rhombohedral CsInH4 in R3m was studied in HSE, where its theoretical energy band gap equals 5.53 eV.

Within r²SCAN, cubic barium oxide (BaO) in F-43m is found to have a r2SCAN high-frequency relative permittivity of 3.54. Measurements on BaO (Fm-3m) find an electronic permittivity of 3.9 (from n squared).

Within B3LYP, rhombohedral CsTlO2 in R-3m is found to have a V/N of 19.0 Å^3/atom.

Within r2SCAN, of the electrons alone, at long wavelengths, NaSnP in R3m is found to have an index of refraction (n) of 3.000 and a refractive index anisotropy (Δn) of 0.707.

orthorhombic Na5O2Cl in Cmmm was studied in r2SCAN+rVV10, where its formation energy per atom equals -1.50 eV/atom.

Within r²SCAN, tetragonal BaGa3Al2 in I4/mmm is found to have a net spin moment of 0.00 μB per atom.

Within linear response in r2SCAN, tetragonal Ba2Nb5O9 in P4/mmm is found to have an electron-phonon coupling parameter λ_el-ph of 0.21.

Within GGA-PBE, cubic Nb6PtAg in Pm-3 is found to have a density of 10.07 g cm⁻³, an energy relative to competing phases of 83 meV/atom, an atomisation energy per atom of 6.37 eV/atom and a total density of states (TDOS) at E_F of 1.22 per eV per atom.

Within r2SCAN+rVV10, monoclinic Y3CI4 in C2/m is found to have a formation energy per atom of -1.32 eV/atom.

Within r²SCAN, tetragonal Ba2PtIrN2 in P4_2/mmc is found to have a theoretical energy band gap of 0.00 eV.

Within rev-vdW-DF2, Sr2CuO2Cl2 in I4/mmm is found to have a V/N of 17.5 Å^3/atom. In experiments on it, the volume is 17.63 Å³/atom (diffraction).

tetragonal BeIn2Se4 in I-42m was studied in r²SCAN, where its net spin moment equals 0.00 μB per atom.

Within an optimally tuned hybrid (PBE-based), ThNI in P4/nmm is found to have a short-range HFX fraction α_SR (tuned) of 15.5 % and a spread of the WF selected for tuning of 2.36 Å².

LuCoIn5 in P4/mmm was studied in phonons alone in PBEsol, at 300 K, where its electron mean free path at 300 K equals 13.4 nm.

Within GGA-PBEsol, Li3MgPt2Ge2 in R3m (wavelength: 633, thickness: 10) is found to have a lowest of the three principal plasma energies of 6.70 eV, an optical transmission window width above the lowest-energy plasmon of 0.00 eV, a reflectance at 633 nm of 79 %, a −ε′/ε″ (633 nm) of 2.54, a lightness L* of 75 and a CIE a* of 25.

Within r²SCAN, rhombohedral scandium iodide (ScI3) in R-3 (non-spin-polarized) is found to have a theoretical minimum direct band gap of 2.63 eV.

hexagonal Ra2TiSnO6 in P6_3mc was studied in r²SCAN, where its theoretical Kane energy parameter of the lowest vertical band-to-band transition equals 0.00 eV.

Within self-consistent phonons (a learned potential corrected by PBEsol, on DFT's structure as the potential relaxed it when warm), rhombohedral KSmTe2 in R-3m is found to have a F_vib(300 K) from SCPH with a PBEsol-corrected MLIP of -63.9 meV/atom, a SCPH volume V at T = 300 K using an interatomic potential corrected to PBEsol of 35.95 Å^3/atom and a lattice anharmonicity σ from SCPH at 300 K, structure optimised using a machine-learned force field with a PBEsol correction of 0.26.

rhombohedral P3H12IBr2 in R-3c was studied in r2SCAN+rVV10, where its theoretical minimum direct band gap equals 4.14 eV.

Within r²SCAN, tetragonal MgNiGe in P4/nmm is found to have a density of 5.54 g cm⁻³, an energy relative to competing phases of 28 meV/atom, an atomisation energy per atom of 3.75 eV/atom and a total density of states (TDOS) at E_F of 0.56 per eV per atom.

Within G0W0@r2SCAN, tetragonal RbMgHF2 in P4/mmm is found to have a theoretical E_g,dir − E_g (G0W0, no excitonic effects) of 0.12 eV.

Within the Bethe-Salpeter equation (on r2SCAN's bands), trigonal Hg2CdCl2F4 in P-3m1 is found to have a Bethe-Salpeter binding energy E_b of the first singlet exciton of 0.826 eV, an energy of the first bright exciton relative to the lowest singlet exciton of 0.000 meV, a total oscillator strength density of the lowest-lying bright exciton of 0.14 per nm³, a first bright exciton's oscillator strength in its most strongly absorbed polarisation of 0.2 per nm³ and a singlet–triplet energy gap ΔE_ST of 323.6 meV.

Within r²SCAN, orthorhombic calcium thiogallate (CaGa2S4) in Cccm is found to have a hole effective mass in the heaviest direction of 1.30 m₀, a VB1–VB2 splitting at the VBM of 0.00 eV, a minimum interband spacing to the next-higher band over near-edge electron states of 0.69 eV and a smallest separation ΔE_min to the next band for near-edge hole states of 0.00 eV.

Within GGA-PBEsol, tetragonal Ti3Be4B4 in I4/mmm is found to have a formation energy per atom of -0.58 eV/atom.

monoclinic Li3Be2I7 in C2/m was studied in HSE, where its theoretical minimum direct band gap equals 4.75 eV and its theoretical band gap with SOC equals 4.38 eV.

Within r²SCAN, cubic PtCu3Be4 in Im-3m is found to have a theoretical energy band gap of 0.00 eV.

In3SnPSe3 in P3m1 was studied in r2SCAN with independent particles and HSE06's gap, where its variation of the optical absorption onset with polarisation equals 1.06 eV.

Within r2SCAN, from the Fermi surface, tetragonal NbFeRu2 in P4/mmm is found to have a mean plasma frequency of 3.89 eV.

orthorhombic P5S in Imm2 was studied in HSE, where its theoretical energy band gap equals 2.02 eV.

Within r²SCAN, tetragonal Ni2PdAl2 in I4/mmm is found to have a signed spin polarisation of the current (majority +, minority −) of 0.0 %, an ω_p,min over all directions of 4.19 eV, a largest principal value of the plasma frequency tensor of 6.20 eV, an electron mean free path–resistivity product λρ_0 of 9.9 10⁻¹⁶ Ω m², a best-axis ρλ product of 8.0 10⁻¹⁶ Ω m² and a resistivity scaling figure of merit ρ_0 × λ (worst axis) of 19.0 10⁻¹⁶ Ω m².

Within r2SCAN, for the best-conducting or the mean polarisation, tetragonal CaAu2Si2 in I4/mmm is found to have an energy ħω_pl of the lowest plasma resonance (highest-conductivity or mean polarisation) of 14.69 eV.

Tl2BiF5 in Amm2 (gap: HSE06, wavelength: 589, thickness: 500) was studied in an independent-particle absorption spectrum (r2SCAN+rVV10, shifted to HSE06's gap), where its V_d equals 21.4.